{"compound": "beta-trisilicon tetranitride", "space_group": "No. 176", "system": "(0001) surface plane, 7.3 Å film", "method": "PW91", "ionization potential [eV]": 5.84}
{"compound": "indium(II) sulfide", "system": "two-dimensional crystal", "method": "optB86b-vdW", "ionization potential [eV]": 6.49}
{"compound": "tungsten sulfide selenide", "space_group": "No. 12", "system": "two-dimensional crystal, 2 layers", "method": "r²SCAN+D3(BJ)", "ionization potential [eV]": 5.27}
{"compound": "ScHO2", "space_group": "No. 36", "system": "two-dimensional crystal, 1 layer", "method": "HSE06", "ionization potential [eV]": 6.20}
{"compound": "ZnCl2", "space_group": "P42/nmc", "system": "sheet, 2 layers", "method": "r²SCAN+D3(BJ)", "ionization potential [eV]": 8.05}
{"compound": "Ge2SSe", "system": "neutral S-on-Se antisite in a sheet, 36-atom cell", "method": "r2SCAN", "ionization potential [eV]": 4.48}
{"compound": "ScGaN2", "space_group": "No. 59", "system": "(010) surface plane, 6.7 Å film", "method": "revTPSS", "ionization potential [eV]": 4.15}
{"compound": "NaBaP", "space_group": "No. 189", "system": "(10-10) surface plane, 6.8 Å film", "method": "PW91", "ionization potential [eV]": 1.89}
{"compound": "thortveitite-type indium digermanate", "system": "(110) surface plane, 15.7 Å film", "method": "PBEsol", "ionization potential [eV]": 7.41}
{"compound": "Ag2S", "space_group": "Cmcm", "system": "(010) surface, 3.5 Å film", "method": "PBEsol", "ionization potential [eV]": 5.80}
{"compound": "alpha-germanium(II) selenide", "space_group": "No. 62", "system": "two-dimensional crystal, 2 layers", "expt.": "GeSe (orthorhombic layered, Pnma): ionisation energy 5.48 eV (XPS)", "method": "HSE06@PBE", "ionization potential [eV]": 4.77}
{"compound": "InGaS3", "space_group": "R32", "system": "(10-10) surface, 3.7 Å film", "method": "PBE+D4", "ionization potential [eV]": 6.32}
{"compound": "BAs", "space_group": "P63/mmc", "system": "sheet, 3 layers", "method": "optB88-vdW", "ionization potential [eV]": 5.15}
{"compound": "Mo2S3Te", "space_group": "Cm", "system": "sheet, 2 layers", "method": "HSE06@PBE", "ionization potential [eV]": 5.29}
{"compound": "InGa2Al3Te6", "system": "neutral vacant Te site (next to 3 Al) in a sheet, 36-atom cell", "method": "PBE", "remark": "doubtful", "ionization potential [eV]": 5.00}
{"compound": "Al2PAs", "space_group": "No. 156", "system": "(11-20) surface plane, 7.9 Å film", "method": "PBE", "ionization potential [eV]": 5.72}